Task: estimate the MS2 result for Nb6BiSb (Pm-3).
Answer: electronic density of states near the Fermi level (within about 0.2 eV) 0.436 states/eV per atom

Task: estimate the WC result for the W-Mo-Ru-Ir compound WMoRu₅Ir (#38).
Answer: electronic density of states near the Fermi level (within about 0.2 eV) 0.863 states/eV per atom

Q: What does PBE give for the beryllium cadmium zinc sulfide BeCdZn₆S₈ (#111)?
A: The mean atomic volume is 20 A^3/atom.

Q: What does PBEsol give for yavapaiite-type BaMoP₂O₈ (uniaxial strain ∥ [001]: +2%, transverse dimensions constant)?
A: The calculated VBM–CBM gap is 0.0 eV.

Q: What does SevenNet-0 (machine-learned potential) give for α-NaVO₃ (+1% biaxial strain parallel to (100))?
A: The mean atomic volume is 15 A^3/atom.
When unstrained NaVO3 (Cc) is measured, the volume is 13.74 Å³/atom (diffraction).

Q: What does PBE give for the Y-Ni-Ga compound Y₆Ni₂Ga (#71)?
A: The mean atomic volume is 25 A^3/atom.

Q: What does vdW-DF-cx give for the niobium nitride NbN (#225) (with the lattice vectors of ZrN)?
A: The electronic density of states near the Fermi level (within about 0.2 eV) is 0.584 states/eV per atom.

Task: estimate the PET-OMAD-S (machine-learned potential) result for the yttrium scandium indium nitride YScIn₄N₆ (#8).
Answer: bulk modulus B 128 GPa

Q: What does PBEsol give for the europium titanium oxide EuTiO₃ (#221) (+1% biaxial strain parallel to (001))?
A: The largest local magnetic moment (spin contribution) is 6.494 Bohr magnetons, the strain energy E_s is 2.621 meV/atom and the half-trace of the in-plane stress tensor (compression negative) is 3.866 GPa.

Task: estimate the SevenNet-l3i5 (machine-learned potential) result for NaLaHf2O6 (I-42m) (+1% uniaxial strain along [001]).
Answer: mean atomic volume 14 A^3/atom

Task: estimate the MACE-MPA-0 (machine-learned potential) result for the yttrium lutetium aluminum oxide YLuAl₂O₆ (#164) (remark: without LO-TO splitting).
Answer: highest optical phonon frequency at Γ 824 cm⁻¹

Task: estimate the PBEsol result for the lanthanum iridium silicide LaIr₃Si₂ (#191).
Answer: lowest Γ-point phonon frequency excluding acoustic modes (imaginary reported as negative) 68.70 cm⁻¹

Q: What does PBEsol give for Hf₈Al₄CN₃ (#164) (+3% biaxial strain parallel to (0001))?
A: The mean atomic volume is 16 A^3/atom.

Task: estimate the PBE+D3(BJ)+U result for a sheet of CdSn5O6 (remark: doubtful).
Answer: ionization energy 4.8 eV

Task: estimate the PBE result for a freestanding sheet of WTaS₂Se₂.
Answer: average nearest-neighbor distance 2.487 angstrom, thickness d from the bottommost to the topmost atom 3.362 angstrom, a-axis length 3.338 angstrom, lattice parameter b 5.789 angstrom and average distance from the Ta site to its 6 nearest neighbors 2.547 angstrom

Task: estimate the revPBE result for the manganese molybdenum germanide MnMoGe₂ (#4).
Answer: total magnetic moment per atom 0.6 μB per atom

Task: estimate the PBE result for α-LiIO₃ (-2% biaxial strain parallel to (0001)) (remark: without LO-TO splitting).
Answer: highest optical phonon frequency at Γ 771 cm⁻¹
As measured, unstrained LiIO3 (P63) has a highest zone-centre phonon of 848 cm⁻¹ (single crystal, E1 polar mode, Raman).

Q: What does SevenNet-l3i5 (machine-learned potential) give for the calcium zirconium titanium oxide Ca₂ZrTiO₆ (#123)?
A: The bulk modulus B is 167 GPa.

Q: What does PET-OMAD-S (machine-learned potential) give for the iridium silicide IrSi (#186)?
A: The mean atomic volume is 19 A^3/atom.
In experiments on IrSi (Pnma), the volume is 13.99 Å³/atom (diffraction).

Q: What does PBE give for rock-salt ZrN?
A: The elastic stiffness c44 is 117.9 GPa, the isotropic Poisson ratio (VRH) is 0.253, the longitudinal wave speed c_L in a polycrystal is 7.909 km/s, the polycrystalline transverse sound velocity is 4.550 km/s and the Debye temperature from elastic wave velocities is 653.6 K.
In experiments on ZrN (Fm-3m), the C44 is 138 GPa (295 K, neutron scattering), the Poisson's ratio is 0.25 and the Debye temperature is 515 K (calorimetric).

Q: What does r²SCAN give for SnSiGe2 (R3m)?
A: The a-axis length is 4.122 angstrom, the lattice constant c is 20.29 angstrom, the calculated density is 4.872 g/cm^3 and the average nearest-neighbor distance is 2.461 angstrom.

Task: estimate the PBEsol result for the Cu-Au-In compound Cu₂AuIn₂ (#156) (with the lattice vectors of Ni₂AuIn₂).
Answer: electronic density of states near the Fermi level (within about 0.2 eV) 0.242 states/eV per atom

Task: estimate the PBEsol result for the hafnium zirconium oxide Hf₃ZrO₈ (#111) (uniaxial [001] strain of -1%) (remark: without LO-TO splitting).
Answer: highest optical phonon frequency at Γ 710 cm⁻¹

Task: estimate the r²SCAN result for the Ti-Mo-Al compound Ti₄MoAl₃ (#8) (-3% biaxial strain parallel to (100)).
Answer: mean atomic volume 16 A^3/atom